Simulation summary

monoclinic MoZr2Se3Te3 [Cm] / r²SCAN+rVV10 (remark: not the ground state) / formation energy from the elements: -0.93 eV atom⁻¹
monoclinic W2Nb2Si3Ge [Pm] / mBEEF (remark: doubtful: it includes the strain energy of another functional's geometry) / formation energy from the elements: -0.08 eV atom⁻¹
cubic LaYGaSi [F-43m] / PET-OMAD-S (machine-learned potential) / formation energy from the elements: -0.57 eV atom⁻¹
LaYCu2Ga2 [P-3m1] / PET-MAD-S 1.6 (machine-learned potential) / formation energy from the elements: -0.54 eV atom⁻¹
LuCuOS [R-3m] / DFT (r2SCAN) / formation energy from the elements: -2.23 eV atom⁻¹
orthorhombic La2Ni2Al [Immm] / hybrid DFT (HSE06) / formation energy from the elements: -0.44 eV atom⁻¹
hexagonal HfScB4 [P6/mmm], 2 + 2 superlattice / DFT (r2SCAN) / formation energy from the elements: -1.00 eV atom⁻¹
trigonal TiMo3S2Se6 [P3m1] / DFT-LDA (remark: doubtful: it includes the strain energy of another functional's geometry) / formation energy from the elements: -0.87 eV atom⁻¹
InBiO4 [Cmmm] / DFT (r2SCAN) / formation energy from the elements: -1.30 eV atom⁻¹
Ta2PtAl3 [P63/mmc] / mBEEF / formation energy from the elements: -0.71 eV atom⁻¹
hexagonal LaPd2Al3 [P6/mmm] / DFT-LDA / formation energy from the elements: -0.86 eV atom⁻¹
SrAlSi [I41md] / PET-MAD-S 1.6 (machine-learned potential) / formation energy from the elements: -0.45 eV atom⁻¹
chalcopyrite zinc tin phosphide / DFT-LDA / formation energy from the elements: -0.19 eV atom⁻¹; vs measured: formation enthalpy = -86.6 kJ/mol
tetragonal SrAgSn3 [I4mm] / DFT (PBEsol) / formation energy from the elements: -0.38 eV atom⁻¹
rhombohedral Ga5N2P2As [R3m] / DFT (PBEsol) / formation energy from the elements: -0.18 eV atom⁻¹
rhombohedral Pd2In [R3m] / DFT (r2SCAN) / formation energy from the elements: -0.29 eV atom⁻¹; vs measured: Pd2In (Pnma): formation enthalpy = -181.2 kJ/mol (powder, 320 K, liquid-tin solution calorimetry)